DFT results

Formula  Space group  Theory  Volume per atom [A^3/atom]  expt.
CdZnHgMgS4  Pm, monoclinic  MACE-MPA-0 (machine-learned potential)  24.1  -
RbHS (rubidium hydrosulfide)  R3m, rhombohedral  r2SCAN+D3(BJ)  25.7  -
Au-Cu-Ga compound Au4Cu3Ga  Fmmm, orthorhombic  r2SCAN  15.0  -
MgRuIrGe  F-43m  SevenNet-l3i5 (machine-learned potential)  14.3  -
Sb4TeSe5  Cm, monoclinic  rev-vdW-DF2  28.1  -
PtCs2Cl2Br2  Pmm2, orthorhombic  HSE06  41.1  -
Co-Pt-Ni-Al compound Co2PtNi3Al6  P2/m, monoclinic  r2SCAN  12.2  -
beryllium mercury zinc telluride (BeHgZn3Te5)  Imm2, orthorhombic  MACE-MPA-0 (machine-learned potential)  29.6  -
SbAlTe3  P-1, triclinic  r2SCAN  37.1  -
AsP5  Cm, monoclinic  r2SCAN+D3(BJ)  20.4  -
alpha-quartz SiO2  P3221  MACE-MPA-0 (machine-learned potential)  13.4  volume 12.58 Å³/atom (diffraction)
barium cobalt fluoride (BaCo2F6)  P-31m, trigonal  PET-OMat-S (machine-learned potential)  16.2  -
CoAu2AgIn  P3m1  PET-OMat-S (machine-learned potential)  19.1  -
AlIn5As2P2Sb2  Pm, monoclinic  r2SCAN  28.7  -
Zn4Mg4TeSe7  Pm, monoclinic  PBEsol  25.0  -
silver bismuth fluoride (AgBiF4)  P4/mmm, tetragonal  HSE06  15.5  -
ZrTaCo4  F-43m  EAM (force field)  13.5  -
Cd2Ta2O7  C2/m  SevenNet-l3i5 (machine-learned potential)  16.1  Cd2Ta2O7 (Fd-3m): volume 12.71 Å³/atom (diffraction)
potassium sodium lead chloride (K2NaPb2Cl8)  P-1, triclinic  PET-MAD-S 1.6 (machine-learned potential)  36.6  -
ruthenium germanide (Ru2Ge)  Pnma, orthorhombic  PBEsol  13.6  -
Co-Fe-Al compound Co2FeAl  I4/mmm, tetragonal  HSE06  11.5  -
AgGaSe2  P-4m2  PBEsol  24.3  AgGaSe2 (I-42d): volume 24.42 Å³/atom (diffraction)
magnesium gallium tin nitride (MgGa2SnN4)  Pmm2, orthorhombic  r2SCAN  12.7  -
Ge2SSe  P2_1/c, monoclinic  r2SCAN+rVV10  22.3  -